r2SCAN predicts that VCo$_{2}$O$_{5}$ [P-1] has a net magnetic moment of 0.00 μB per atom.

r2SCAN predicts that GdPd2Pb [Fm-3m] has a density of 11.77 g/cm³, an energy above competing phases of 26 meV/atom, a cohesive energy of 4.46 eV/atom and a states at Fermi level of 0.52 per eV per atom.

r2SCAN gives BeB$_{2}$O$_{4}$ [Pm] a net magnetic moment of 0.00 μB per atom.

As measured, VAg3O4 (C2/c) has a volume of 14.58 Å³/atom (100 K, diffraction). r²SCAN+U predicts that β-VAg$_{3}$O$_{4}$ has a volume of 15.2 Å³ per atom.

r2SCAN gives Zn$_{2}$Rh$_{2}$La [P4/nmm] a formation energy of -0.58 eV per atom.

PBE gives Ni$_{2}$SrSi [Pmmn] a net magnetic moment of 0.00 μB per atom.

r2SCAN predicts that KNa2VO4 [Cmcm] has a formation energy of -2.35 eV per atom.

r2SCAN gives TaNbCN [R3m] a formation energy of -0.92 eV per atom.

r²SCAN+U gives RhMnF$_{6}$ [P-1] a calculated least direct gap of 0.75 eV.

r2SCAN predicts that Na2CrAs2 [I-42d] has a density of 3.56 g/cm³, an energy above competing phases of 108 meV/atom, a cohesive energy of 2.65 eV/atom and a states at Fermi level of 0.28 per eV per atom.

r²SCAN+U gives Li$_{4}$CoO$_{5}$ [C2/m] a formation energy of -1.61 eV per atom.

PBEsol gives PbRbCl$_{3}$ [Pnma] a density of 4.07 g/cm³.

r²SCAN+rVV10 predicts that MgBi$_{2}$Te$_{4}$ [R-3m] has a density of 6.86 g/cm³, an energy above competing phases of 12 meV/atom and a cohesive energy of 2.89 eV/atom.

r2SCAN predicts that CaMg9O10 [Pmmm] has an electronic permittivity by r2SCAN of 3.10.

r2SCAN gives Zr2N2Se [P-3m1] a volume of 15.3 Å³ per atom.

r²SCAN+rVV10 gives tetragonal BiOI a net magnetic moment of 0.00 μB per atom.

PBE predicts that PdPt4Ga3 [Cmmm] has a calculated band gap of 0.00 eV.

r2SCAN predicts that U$_{3}$AsP$_{3}$ [Cc] has a volume of 21.0 Å³ per atom.

HSE06 predicts that Cu$_{2}$KP [R-3m] has a calculated band gap of 2.06 eV.

Experimentally, AlKH4 (Pnma) has a formation enthalpy of -183.7 kJ/mol (single crystal, 298 K). r2SCAN predicts that alpha-AlKH$_{4}$ has a formation energy of -0.27 eV per atom.

DD-r²SCANH predicts that BeCO$_{3}$ [Ama2] has a calculated band gap of 10.84 eV.

r²SCAN+rVV10 predicts that InLiSiTe$_{4}$ [I-4] has a formation energy of -0.45 eV per atom.

r²SCAN+D4 gives Ag$_{2}$S [P4/nmm] a net magnetic moment of 0.00 μB per atom.

r²SCAN+U fit to orders, Monte Carlo gives CrOCl [Pmmn] (transition: Curie) a Curie temperature by the fit to orders of 60 K.